| Compound | Space group | Case | experiment | Functional | Remark | Result |
|---|---|---|---|---|---|---|
| Zn2MgSe2Te | Cm | - | - | DFT-HSE06 | - | lattice constant a 13.87 Å; lattice constant b 4.198 Å; lattice constant c 5.930 Å; density 4.680 g/cm³; mean distance to the nearest neighbour 2.516 Å; β of the conventional cell 115.1 ° |
| WTaSi | Pnma | niobium atom occupying a tantalum lattice site (Nb_Ta), sublattice concentration 1/8 | - | DFT (LDA) | - | density of states within about 0.4 eV of the Fermi level 0.608 states/eV per atom |
| CrMo (110) surface | Pm-3m | slab thickness = 10.5 Å | - | DFT-HSE06 | doubtful: it includes the strain energy of another functional's geometry | surface energy 3.49 J/m² |
| HfTiCu | P4/mmm | Zr substituting for Hf, 1 in 8 | - | DFT-r2SCAN | - | lattice constant a 3.068 Å; lattice constant c 10.79 Å; mean distance from the doped site to its 12 nearest neighbours 2.959 Å; change in volume per atom 0.275 % |
| Al6P2As3Sb | Pmm2 | - | - | SCAN+rVV10 | - | volume 22.8 Å³ per atom |
| AgCsCl2 | P4/nmm | neutral copper at an interstitial site (Cu_i), 32-atom supercell | undoped AgCsCl2 (Cmcm): band gap 4.17 eV (powder, UV-vis absorption) | DFT-HSE06 | - | theoretical widest gap near the Fermi level 2.885 eV; largest spin moment on one atom 0.021 μB |
| RuTlOCl4 | - | S substituting for Cl in a sheet, 1 in 16 | - | optPBE-vdW | doubtful: it includes the strain energy of another functional's geometry | substitution energy 1.45 eV |
| Ge2Si5C | P3m1 | - | - | WC | - | density of states within about 0.4 eV of the Fermi level 0.090 states/eV per atom |
| MoW2Nb | - | (010) thin film, ≈9-Å-thick layer with the outermost Mo substituted by Co, indices in the ordered crystal's lattice basis | - | DFT-PBEsol | - | work function 4.50 eV |
| HgZrS2 (100) surface | C2/c | slab thickness = 9.3 Å | - | DFT-r2SCAN | - | electron affinity 5.13 eV |
| Cd6S5Se | Pmmm | neutral missing cadmium atom (v_Cd) (site 3 of 4), 24-atom supercell | - | DFT-HSE06 | - | theoretical widest gap near the Fermi level 0.926 eV; theoretical gap between filled and empty levels 0.000 eV |
| Sc6Se2S3 | C2/m | - | - | PET-MAD-S 1.6 (machine-learned potential) | - | shear modulus (Hill average) 57.22 GPa; Young's modulus (Hill average) 140.3 GPa; Poisson's ratio (Hill average) 0.226; longitudinal speed of sound in a polycrystal 6.329 km/s; transverse speed of sound in a polycrystal 3.767 km/s; elastic Debye temperature 460.4 K |
| Mo5Ti5Ge3Si3 | Cm | hafnium atom occupying a titanium lattice site (Hf_Ti) (next to 2 Ge, 2 Mo, 3 Si and 4 Ti), sublattice concentration 1/10 | - | N12 | doubtful: it includes the strain energy of another functional's geometry | substitution energy 0.14 eV |
| ZrSe3 (zirconium triselenide) | P21/m | tellurium atom occupying a zirconium lattice site (Te_Zr), sublattice concentration 1/8 | - | DFT-r2SCAN | doubtful: it includes the strain energy of another functional's geometry | substitution energy 5.69 eV |
| Rh4MoZr5 (110) surface | P4/mmm | slab thickness = 9.3 Å | - | r2SCAN+SOC | - | theoretical band gap 0.00 eV |
| AgAu2Nb | R3m | - | - | DFT-HSE06 | - | theoretical band gap 0.00 eV |
| ScY4La4 (101) surface | I4/mmm | slab thickness = 9.1 Å | - | PBEsol+SOC | - | theoretical band gap 0.00 eV |
| In4NAs2Sb | R3m | neutral Sb-on-In antisite (next to 1 As and 3 N), 32-atom cell | - | BEEF-vdW | - | density of states within about 0.4 eV of the Fermi level 0.157 states/eV per atom |
| Hf2SSe3 | P21/m | - | - | DFT (LDA) | - | hole mass (harmonic mean over directions) 0.250 m_e |
| WTaGe2Si2 (110) surface | P4/mmm | slab thickness = 9.3 Å | - | DFT-PBEsol | - | surface energy 2.19 J/m² |
| HfNb2P | Cmcm | Mo substituting for Hf, 1 in 6 | - | MS-PBEl | doubtful: it includes the strain energy of another functional's geometry | substitution energy 1.45 eV |
| Fe4NbHf5 (101) surface | P4/mmm | slab thickness = 9.2 Å | - | DFT-r2SCAN | doubtful | net moment 0.45 μB per atom |
| LaIr2Al2 | - | (100) film, about 8 Å thick (on the ordered crystal's own axes), with In for the outermost Al | - | HISS | - | theoretical band gap 0.00 eV |
| AgLaO2 | R-3m | - | - | SevenNet-0 (machine-learned potential) | - | shear modulus (Hill average) 22.46 GPa; Young's modulus (Hill average) 62.00 GPa; elastic constant C11 129.0 GPa; elastic constant C12 62.12 GPa; elastic constant C13 58.59 GPa; elastic constant C33 163.0 GPa |